DFT results

- Sc₄SSe₃Te₂ [R3m]: r2SCAN+D3(BJ) lowest optical phonon at the zone centre (negative if imaginary) 18.14 cm⁻¹
- MoAl3 [P63/mmc]: GGA-PBEsol (remark: without LO-TO splitting) highest zone-center phonon 381 cm⁻¹
- ScHfV₂P₂ [I4mm]: GGA-PBEsol formation energy -1.16 eV per atom
- RaB₂H₆ [R3m]: GGA-PBEsol lowest optical phonon at the zone centre (negative if imaginary) 111.8 cm⁻¹, mean electronic relative permittivity 3.412, long-wavelength refractive index (mean over directions) 1.847, birefringence (extraordinary less ordinary index) -0.017
- Ba₂HfPtO₆ [Fm3̄m]: r²SCAN (remark: without LO-TO splitting) highest zone-center phonon 788 cm⁻¹
- K₃InCl₆ [R3̄]: HSE lattice constant a 7.775 Å, lattice constant c 18.14 Å, density 2.333 g/cm³, mean distance to the nearest neighbour 2.717 Å, mean distance from K to its 6 nearest neighbours 3.193 Å
- La₂CuLiSi₂ [Amm2]: SevenNet-l3i5 (machine-learned potential) volume 21.9 Å³ per atom
- MnAsS₄ [C2/m]: r2SCAN+rVV10 lattice constant a 11.63 Å, lattice constant b 3.388 Å, lattice constant c 5.941 Å, density 3.713 g/cm³, mean distance to the nearest neighbour 2.339 Å, β of the conventional cell 99.58 °
- YZr₃ [P4/mmm]: r2SCAN+SOC formation energy 0.10 eV per atom
- K2FeGeTe4 [I-42m], -0.5% uniaxial strain along [001]: r²SCAN largest spin moment on one atom 3.508 μB, energy relative to the unstrained cell 0.145 meV/atom, uniaxial stress, positive in tension -0.285 GPa
- Rb₂HgGeSe₄ [I4̄2m]: PET-OMat-S (machine-learned potential) volume 31.7 Å³ per atom
- wurtzite ZnTe [P63mc], +2.4% biaxial strain in the (10-10) plane, other dimensions held: GGA-PBEsol (remark: doubtful) mean electronic relative permittivity 8.934, long-wavelength refractive index (mean over directions) 2.989; vs measured: unstrained ZnTe (F-43m): electronic permittivity = 7.4, refractive index = 2.76 (at 1240 nm, 298 K)
- Sr2RuH6 [Fm-3m]: DFT-LDA volume 11.5 Å³ per atom; vs measured: volume = 12.19 Å³/atom (diffraction)
- BaYLiAg [I4/mmm]: SevenNet-l3i5 (machine-learned potential) bulk modulus 24 GPa
- Rb₃K₃OSe₂ [Fmm2], lattice parameters set to Rb₃K₃OTe₂ values: GGA-PBEsol computed band gap 1.09 eV
- NbPdGe [P63/mmc]: SevenNet-0 (machine-learned potential) bulk modulus 180 GPa
- Ga₃AlNAs₃ [Pmm2]: GW (G0W0 from HSE06) computed smallest direct gap 1.091 eV
- ZrMoSi₆ [P4/mmm]: HSE computed band gap 0.00 eV
- BaNb2O6 [C2/m], -1.6% uniaxial strain along [001]: optB88-vdW volume 15.7 Å³ per atom; vs measured: unstrained BaNb2O6 (P21/c): volume = 13.86 Å³/atom (diffraction)
- B₃PAsSb [P3m1], -2.25% biaxial strain parallel to (0001): GGA-PBEsol energy relative to the unstrained cell 16.25 meV/atom, mean in-plane stress, positive in tension -8.393 GPa
- SrPbF₄ [R3̄m]: PBEsol+D3 electron effective mass 0.59 electron masses
- AlNbO₄ [Pnc2]: r2SCAN+D3(BJ)-ATM (remark: doubtful) electron effective mass 3.19 electron masses
- Cd5NiO6 [C2/m]: r2SCAN+rVV10 magnetic moment 0.17 μB per atom
- CdHg₂Zn₂Se₅ [R3m], +3.6% biaxial strain parallel to (0001): HISS+SOC computed band gap 1.00 eV
- In5SnSb3Te [P1], -1.2% uniaxial strain along [010]: r²SCAN longest distance from Sb to its first shell of neighbours 2.849 Å, mean transverse strain 0.345 %
- InCdBiCl₆ [P312]: GGA-PBEsol formation energy -1.03 eV per atom
- Rb2NaLiSe2 [P-4m2]: GGA-PBEsol density 3.528 g/cm³, mean distance to the nearest neighbour 3.027 Å, lattice constant a 4.710 Å, lattice constant c 7.612 Å, mean distance from the Se site to its 4 nearest neighbours 2.801 Å
- SrLaPSe [R3m]: r²SCAN lattice constant a 4.363 Å, lattice constant c 21.53 Å, density 4.721 g/cm³, mean distance to the nearest neighbour 3.040 Å, mean distance from Se to its 6 nearest neighbours 3.158 Å
- LuTaAs2 [P63/mmc]: mBEEF volume 19.3 Å³ per atom
- GeTiO₄ [C222₁]: HSE06+BSE binding energy of the lowest direct exciton 2.229 eV, energy of the lowest bright exciton 4.376 eV, refractive index at 589 nm with excitons 1.745
- ordered Sn₀.₁₂₅Ge₀.₁₂₅Si₀.₇₅ [Pmm2], under an applied pressure of 2 GPa: r²SCAN lowest optical phonon at the zone centre (negative if imaginary) 75.54 cm⁻¹
- YScHf₂Ag₂ [P1̄]: MS-PBEl computed band gap 0.00 eV